DFT results

| Crystal | Symmetry | Case | Method | Remark | Result | measured |
|---|---|---|---|---|---|---|
| CsPbBrCl2 | Pmn2_1, orthorhombic | - | MS2 | doubtful: it includes the strain energy of another functional's geometry | mixing energy relative to CsPbBr3 and CsPbCl3 in the Pnma structure 2.214 meV/atom | - |
| FeTi2S4 | C2/m, monoclinic | - | DFT-LDA | - | separation of the closest pair of atoms 2.230 Å | - |
| MoSi3C4 | P3m1, trigonal | neutral Mo monovacancy, 32-atom host supercell | DFT (PBEsol) | doubtful: the average over energy may be far from the value at the Fermi level itself, and can even change the other way | DOS within ~0.4 eV of EF 0.230 states/eV per atom | - |
| WSeTe | P6_3mc, hexagonal | 2D sheet, 3-layer | r2SCAN meta-GGA | doubtful | E_vac − E_CBM 5.28 eV | - |
| ordered SnS1.5Se0.5 | Imm2, orthorhombic | As replacing Se, 1 out of 4 | MACE-MPA-0+D3(BJ) (machine-learned potential) | - | substitution energy 1.43 eV | - |
| IrCo3Si4 | R3, rhombohedral | - | r2SCAN+rVV10 | - | enthalpy of formation -0.51 eV/atom | - |
| Li5NCl2 | R-3m, rhombohedral | (11-20)-oriented surface, 7.2 Å thick film | HSE06 hybrid DFT | - | calculated band gap 2.54 eV | - |
| SiGeN2O | P2_1, monoclinic | - | DFT-LDA | - | calculated smallest direct gap 3.984 eV | - |
| FePtPd2Ni2 | C2, monoclinic | (100)-oriented surface, 6.5 Å thick film | DFT (PBEsol) | - | net spin moment 0.92 Bohr magnetons per atom | - |
| iron platinum | - | slab model of the (110) surface, roughly 8 Å in thickness, outermost Fe sites occupied by Ni | DFT (PBE) | - | DOS within ~0.2 eV of EF 0.848 states/eV per atom; spin polarization ratio near the Fermi energy -24.60 %; highest spin magnetic moment among all atomic sites 3.012 μB | - |
| Sn3Ge2Si | P3m1, trigonal | - | DFT (PBEsol) | - | mean atomic volume 28.1 Å^3/atom | - |
| ordered Ge0.25Si0.75O2 | Cmmm, orthorhombic | - | DFT-LDA | - | calculated largest spacing between adjacent energy levels near the Fermi level 3.979 eV; calculated highest occupied to lowest unoccupied eigenvalue gap 3.979 eV | - |
| ordered TiSi0.5Ge0.5 | - | slab model of the (100) surface, about 7 Å thick, orientation given in the ordered crystal's axes, with vanadium in place of the outermost titanium | DFT (PBEsol) | - | mean nearest-neighbour distance 2.462 Å; out-of-plane distance between the outermost atoms 5.859 Å; separation between a replacement atom and the closest atom in the rest of the thin film 2.414 Å | - |
| ordered Cd0.5Zn0.5Se | Pmc2_1, orthorhombic | (010)-oriented surface, 21.6 Å thick film | HSE06@PBE | - | calculated smallest direct gap 1.937 eV | bulk Cd0.5Zn0.5Se (alloy, F-43m): band gap = 2.1 eV (experimental value quoted from Adachi's 2009 compilation) |
| LaYO2I2 | Imma, orthorhombic | - | r2SCAN+rVV10 | doubtful | harmonic mean of the directional hole effective masses 0.652 m_0 | - |
| Be4TeSe3 | P-43m | neutral Se vacancy, 32-atom cell, from the pure elements | r2SCAN meta-GGA | - | E_f 5.27 eV | - |